DFT results

compound & space group & system & method & remark & result & measured \\
\hline
ordered W$_{0.75}$Mo$_{0.25}$Se$_{1.5}$Te$_{0.5}$ & Pmm2, no. 25 & - & LDA & doubtful: it includes the strain energy of another functional's geometry & formation energy from the elements -0.5 eV per atom & - \\
CdCoTe$_2$ & R3m, no. 160 & - & LDA & not the ground state & total magnetic moment per atom 0.3 μB/atom & - \\
L12 PdCu3 & Pm-3m & -4.5% biaxial strain in the (001) plane, other dimensions held & PBEsol & - & average distance from each atom to its closest neighbor 2.469 Å; smallest first-neighbour distance of palladium 2.469 Å; maximum first-shell Pd–neighbour separation r$_{max}$ 2.528 Å & - \\
AuAg$_3$ & R$\bar{3}$m, no. 166 & - & PBE & - & formation energy from the elements 0.0 eV per atom & - \\
rutile zinc fluoride & - & [001] axis strained uniaxially by +3% & PBE & - & frequency of the lowest Γ-point optical mode (negative values denote imaginary frequencies) 71.79 1/cm; average high-frequency dielectric constant 2.554; direction-averaged n(0) 1.598; Δn (n$_e$ − n$_o$) 0.040 & unstrained ZnF2 (rutile, P42/mnm): refractive index 1.497 (single crystal) \\
VFePd$_3$Ni$_3$ & P$\bar{4}$m2, no. 115 & - & SevenNet-l3i5 (machine-learned potential) & - & bulk elastic modulus 159 GPa & - \\
ordered Mg$_{0.4}$Zn$_{0.6}$O & Imm2, no. 44 & -2.25% equibiaxial strain in (001), other strain components zero & PBEsol & - & average distance from each atom to its closest neighbor 1.939 Å; smallest first-neighbour distance of magnesium 1.933 Å; maximum first-shell Mg–neighbour separation r$_{max}$ 1.940 Å & - \\
c-zirconium dioxide & - & - & GW (G0W0@LDA) & - & calculated smallest direct gap 5.233 eV & ZrO2 (monoclinic, P21/c): smallest direct gap 5.3 eV (electron energy loss spectroscopy) \\
HfMo$_3$N$_4$ & P2/m, no. 10 & - & PBEsol & - & calculated E$_{gap}$ 0.0 eV & - \\
La4NiGa12 & Im-3m & - & PBE & - & total magnetic moment per atom 0.0 μB/atom & - \\
ruthenium monosilicide & P2$_1$3, no. 198 & same cell size and shape as FeSi & r2SCAN & - & frequency of the lowest Γ-point optical mode (negative values denote imaginary frequencies) 218.2 1/cm & - \\
Fe$_3$PtNi$_2$ & C2/m, no. 12 & biaxially strained by +2% in the (001) plane & PBE & - & total magnetic moment per atom 1.6 μB/atom & - \\
Ba$_2$CdB$_6$O$_{12}$ & R$\bar{3}$, no. 148 & +4.5% [1$\bar{1}$00]/[0001] shear strain & SevenNet-l3i5 (machine-learned potential) & - & E(ε) − E(0) 0.815 meV per atom; shearing stress 0.457 GPa & - \\
RhCoAl2 & P4/mmm & - & PBE & - & elastic constant C$_{13}$ 143.5 GPa; elastic constant C$_{33}$ 277.4 GPa; elastic constant C$_{44}$ 124.2 GPa; Poisson's ratio from the Hill-averaged bulk and shear moduli 0.279; longitudinal wave speed c$_L$ in a polycrystal 6.670 km/s; polycrystalline transverse sound velocity 3.694 km/s & - \\
indium phosphide & P6$_3$mc, no. 186 & same cell size and shape as InAs & PET-MAD-S 1.6 (machine-learned potential) & - & Hill-averaged shear modulus G$_H$ 31.38 GPa; Hill Young's modulus E$_H$ 75.94 GPa; elastic constant C$_{11}$ 88.35 GPa; elastic constant C$_{12}$ 25.25 GPa; elastic constant C$_{13}$ 16.26 GPa; elastic constant C$_{33}$ 100.3 GPa & unstrained InP (F-43m): shear modulus 34 GPa, Young's modulus 95 GPa (polycrystal) \\
ordered Hf$_{0.5}$Zr$_{0.5}$N & P4/mmm, no. 123 & - & PET-OMAD-S (machine-learned potential) & - & Hill-averaged shear modulus G$_H$ 145.6 GPa; Hill Young's modulus E$_H$ 366.9 GPa; elastic constant C$_{11}$ 437.2 GPa; elastic constant C$_{12}$ 224.8 GPa; elastic constant C$_{13}$ 101.7 GPa; elastic constant C$_{33}$ 564.8 GPa & - \\